Computed values

Crystal  Symmetry  System  measured  Method  Remark  Result
Hf4CoNi3Si4  Pm  -  -  MACE-MPA-0 (machine-learned potential)  without LO-TO splitting  ω_max(Γ) 388 1/cm
Sr2SnSb2  Cmc21, #36  -  -  HSE  -  calculated minimum direct band gap 0.775 eV
NpSi3  P4/mmm, #123  +2.4% (001) biaxial strain, out-of-plane dimension fixed  -  PBEsol+SOC  -  DOS within ~0.4 eV of EF 1.044 states/eV per atom; maximum local spin moment 1.648 μB; maximum absolute m_orb over all atomic sites 1.276 μB
Cd3SeTe2  I-4m2, #119  in the Hg3SeTe2 lattice  -  GGA-PBEsol  -  average nearest-neighbor distance ⟨dNN⟩ 2.749 Å; average Cd-site bond length (4 nearest neighbors) 2.771 Å
Pd3Cu3Ga2  Pmmm, #47  -  -  HSE  -  average volume per atom 13.6 Å3/atom
LaRuN2  P3121  -  -  MACE-MPA-0 (machine-learned potential)  without LO-TO splitting  ω_max(Γ) 609 1/cm
Sc2GeSe4  P-1  -  -  TPSSh  doubtful: it includes the strain energy of another functional's geometry  total energy with respect to the C2/m-ordered phase 13.86 meV per atom
Dy4SnSiS2  I-4m2, #119  -  -  SevenNet-0 (machine-learned potential)  -  B0 77 GPa
CH7B3O  P-1, #2  -  -  HSE06+D3(BJ)  -  calculated band gap 5.61 eV
Mg4SSe2Te  Aem2  -  -  mBJ  -  me* 0.31 m₀
delafossite CuInO2  -  -  -  HSE  -  calculated band gap 1.70 eV
C3H9Br2IS  C2/c, #15  under 2 GPa  C3H9Br2IS (C2/c) at ambient pressure: volume = 15.46 Å³/atom (293 K, diffraction)  PET-MAD-S 1.6 (machine-learned potential)  -  average volume per atom 13.2 Å3/atom
NbCoPtAl  F-43m, #216  -  -  GGA-PBEsol  -  magnetization M 0.34 μB/atom
FeCoPI  -  atomically thin sheet, strained +3% along both in-plane axes  -  r²SCAN  doubtful  workfunction 3.19 eV
Sr2Cu2O5  Pbam, #55  uniaxially strained by -3% along [001]  -  PET-OMAD-S (machine-learned potential)  -  average volume per atom 12.0 Å3/atom
In2AlPAs2  P3m1, #156  under 6 GPa  -  GGA-PBEsol  -  average volume per atom 23.5 Å3/atom
Cs3Au2I  C2/c, #15  -  -  GGA-PBEsol  -  me* 0.85 m₀
Ti5CrMn6  Immm, #71  uniaxially strained by +1.5% along [010]  -  MACE-MPA-0 (machine-learned potential)  -  average volume per atom 13.0 Å3/atom
C4F12O5Sb2  C2/c, #15  under 1 GPa  C4F12O5Sb2 (C2/c) at ambient pressure: volume = 14.76 Å³/atom (diffraction)  HSE06+D3(BJ)  -  average volume per atom 13.3 Å3/atom
Zn2Hg3Te5  I-4m2, #119  in the Cd2Hg3Te5 lattice  -  GGA-PBEsol  -  average nearest-neighbor distance ⟨dNN⟩ 2.790 Å; average Zn-site bond length (4 nearest neighbors) 2.733 Å
IrAgCu2Al4  P3m1, #156  -  -  LDA (VWN)  -  DOS within ~0.2 eV of EF 0.235 states/eV per atom
MnFe2Ni  P4/mmm, #123  (001)-plane biaxial strain: -1.6%  -  MACE-MPA-0 (machine-learned potential)  -  average volume per atom 11.0 Å3/atom
Na2ThAs2  P-3m1, #164  -  -  HSE  -  elastic stiffness constant C33 60.06 GPa; elastic stiffness constant C44 28.67 GPa; Poisson's ratio from the Hill-averaged bulk and shear moduli 0.233; longitudinal sound speed in the polycrystalline material 3.980 km/s; transverse elastic wave velocity in the polycrystal 2.348 km/s; elastic Debye temperature θD 260.4 K
TiZrCN  P4/mmm  -  -  PET-OMAD-S (machine-learned potential)  without LO-TO splitting  ω_max(Γ) 656 1/cm